Computed values

DFT-r2SCAN predicts that cubic LaAg₅ (space group F-43m, no. 216) has a volume of 20.5 Å³ per atom.

MS1 predicts that Ni3Al (space group I4/mmm) has a volume of 10.9 Å³ per atom.

MACE-MPA-0 (machine-learned potential) predicts that Rh2Cu (space group P2/m) has a volume of 13.6 Å³ per atom.

revTPSS predicts that MoRu5 (space group Cmmm) (at 6 GPa) has a volume of 13.5 Å³ per atom.

DFT-HSE06 gives triclinic SrSbVO₅ (space group P-1, no. 2) (-3% equibiaxial strain in (100)) a volume of 15.5 Å³ per atom.

DFT-HSE06 gives cubic Ag (space group Fm-3m, no. 225) (+1.5% equibiaxial strain in (111)) (remark: doubtful: the k-mesh, or the interpolation on it, may be too coarse) a volume of 17.9 Å³ per atom. As measured, unstrained Ag (Fm-3m) has a volume of 17.05 Å³/atom (293 K, diffraction).

DFT-PBEsol predicts that orthorhombic Mn₄Pt₂CuAg (space group C222, no. 21) has a volume of 13.6 Å³ per atom.

DFT-HSE06 gives monoclinic Pb₃SnS₄ (space group C2/c, no. 15) a volume of 26.1 Å³ per atom.

r2SCAN+D3(BJ) gives rhombohedral NbS₂H (space group R3m, no. 160) a volume of 15.0 Å³ per atom.

DFT-r2SCAN predicts that InSiO3 (space group P-31m) (-1% uniaxial strain along [1-100]) has a volume of 13.5 Å³ per atom.

rev-vdW-DF2 gives trigonal Ge₂Al₂S₅ (space group P-3m1, no. 164) a volume of 19.0 Å³ per atom.

DFT-PBEsol gives monoclinic Mg₄La₂AuAg (space group Pm, no. 6) a volume of 24.2 Å³ per atom.